{"compound": "triclinic Sc₂HfZr₂Co₂", "space_group": "P1, No. 1", "system": "-2% uniaxial strain along [100]", "method": "PET-OMat-S (machine-learned potential)", "strain energy E_s [meV atom⁻¹]": 2.112, "uniaxial stress σ (positive in tension) [GPa]": -1.679}
{"compound": "rhombohedral ordered Zr₀.₅Hf₀.₅O₂", "space_group": "R3̄m, No. 166", "method": "r²SCAN+rVV10", "remark": "doubtful: it includes the strain energy of another functional's geometry", "formation enthalpy [eV per atom]": -3.87}
{"compound": "rhombohedral Mg₅Ni₃O₈", "space_group": "R3̄m, No. 166", "system": "spins parallel", "method": "B3LYP", "maximum site-projected spin moment [μ_B]": 1.662}
{"compound": "cubic NiO", "space_group": "Fm3̄m, No. 225", "method": "rVV10", "remark": "not the ground state", "volume [Å^3/atom]": 9.6, "measured": "volume = 9.11 Å³/atom (diffraction)"}